rhombohedral nickelous oxide (space group R3̄m, no. 166) by DFT (LDA) -> volume 8 Å³/atom [experiment: NiO (Fm-3m): volume 9.08 Å³/atom (diffraction)]
monoclinic NbTa₂TiN₄ (space group P2/m, no. 10), 6 GPa by DFT (r2SCAN) -> longest distance from Ta to its first shell of neighbours 2.205 Å, change in volume -1.767 %
monoclinic MoTi₃N₂ (space group C2, no. 5) by DFT-PBEsol -> volume 12 Å³/atom
MnI2 (space group C2/m) by r2SCAN+rVV10 -> bulk modulus 20 GPa
rhombohedral FeCo (space group R3̄m, no. 166) by DFT-PBEsol (remark: doubtful) -> density of states within about 0.2 eV of the Fermi level 1.119 states/eV per atom, spin polarisation near the Fermi level -56.35 %
tetragonal Al₂NiRu (space group P4/mmm, no. 123), biaxial ε_∥ = -2%, (110) plane by DFT-PBEsol -> calculated band gap 0.0 eV
hexagonal AlB₇As₈ (space group P6̄m2, no. 187) by rev-vdW-DF2 -> electron effective mass 0.38 m_e
trigonal ScGe₂SbTe₅ (space group P3m1, no. 156), 1 GPa by rev-vdW-DF2 -> change in volume -2.143 %
WTaS₄, 2D form, -0.75% in-plane uniaxial strain perpendicular to the shortest lattice vector by DFT-PBEsol -> work function 5.9 eV
1T-titanium(IV) selenide (space group P3̄m1, no. 164), biaxial ε_∥ = -2%, (0001) plane by DFT (LDA) -> volume 19 Å³/atom [experiment: unstrained TiSe2 (P-3m1): volume 21.80 Å³/atom (diffraction)]
rhombohedral ordered Zr₀.₂₅Ti₀.₇₅N (space group R3̄m, no. 166), biaxial ε_∥ = +3%, (0001) plane by GFN1-xTB (tight binding) -> volume 10 Å³/atom
monoclinic Al₂InYN₄ (space group C2/m, no. 12) by DFT (LDA) -> volume 11 Å³/atom
Ta4NbCr3C4 (space group Pm) by DFT (r2SCAN) -> mean distance from the Cr site to its 3 nearest neighbours 2.015 Å
tetragonal ordered ZnS₀.₈Te₀.₂ (space group I4̄m2, no. 119) by LAK -> electron effective mass 0.22 m_e
In2GaAl2Sb5 (space group Cm), -4.5% biaxial strain in the (001) plane by DFT (r2SCAN) -> volume 30 Å³/atom
SbI3Cl8 (space group P-1) by PBE+D3(BJ) (remark: doubtful) -> mean electronic relative permittivity 4.548, long-wavelength refractive index (mean over directions) 2.133
tetragonal ZrSi₄C₅ (space group I4̄, no. 82) by PET-MAD-S 1.6 (machine-learned potential) -> volume 11 Å³/atom
trigonal ordered CdSe₀.₆₂₅Te₀.₃₇₅ (space group P3m1, no. 156) by DFT-PBEsol -> volume 30 Å³/atom
Sn4Se5S3 (space group Cm), +1% biaxial strain in the (010) plane by DFT-PBEsol -> energy relative to the unstrained cell 1.179 meV/atom, mean in-plane stress, positive in tension 0.775 GPa
cubic GaCo₃N (space group Pm3̄m, no. 221) by DFT-PBEsol -> volume 10 Å³/atom
hexagonal CdSiN₂ (space group P6̄m2, no. 187), at the lattice parameters of ZnSiN₂ by DFT-PBE -> mean distance to the nearest neighbour 1.935 Å, mean distance from the Cd site to its 5 nearest neighbours 2.012 Å
triclinic ordered Se₁.₅S₅.₅As (space group P1̄, no. 2), uniaxial strain ∥ [001]: +1.6%, transverse dimensions constant by PBE+D3(BJ) -> mean distance to the nearest neighbour 2.194 Å, shortest distance from As to its first shell of neighbours 2.139 Å, longest distance from As to its first shell of neighbours 2.264 Å
monoclinic GaAlIn₃Y₃N₈ (space group Cm, no. 8), -1.2% [001] uniaxial strain by DFT (LDA) (remark: doubtful) -> hole mass (harmonic mean over directions) 0.817 m_e
Bi3Ge (space group Cm) by DFT-PBE -> density of states within about 0.2 eV of the Fermi level 0.550 states/eV per atom
rhombohedral NiCo₂IrSi₈ (space group R3m, no. 160) by SevenNet-l3i5 (machine-learned potential) -> bulk modulus 163 GPa
monoclinic CoBe₅O₆ (space group Cm, no. 8) by DFT (r2SCAN) (remark: not the ground state) -> largest spin moment on one atom 2.319 μB
trigonal NbSi₅C₆ (space group P3m1, no. 156), biaxial ε_∥ = -0.8%, (0001) plane by GFN1-xTB (tight binding) -> volume 12 Å³/atom
L12-ordered AuFe₃ by DFT (r2SCAN) -> magnetic moment 2.2 μB/atom
monoclinic ordered VSe₀.₅Te₀.₅ (space group C2/m, no. 12) by MACE-MPA-0 (machine-learned potential) -> shear modulus (Hill average) 29.09 GPa, Young's modulus (Hill average) 75.83 GPa
orthorhombic InSc₂YN₄ (space group Pmm2, no. 25), biaxial ε_∥ = +1%, (001) plane by WC -> hole mass (harmonic mean over directions) 0.353 m_e
Mo2PtAg (space group Pmm2), +2% uniaxial strain along [001], other dimensions held by DFT-PBE -> mean distance to the nearest neighbour 2.745 Å, shortest distance from Pt to its first shell of neighbours 2.745 Å, longest distance from Pt to its first shell of neighbours 2.989 Å
hexagonal magnesium monosulfide (space group P6₃mc, no. 186), -1.5% [11̄00] uniaxial strain by HSE06@PBE -> calculated smallest direct gap 4.379 eV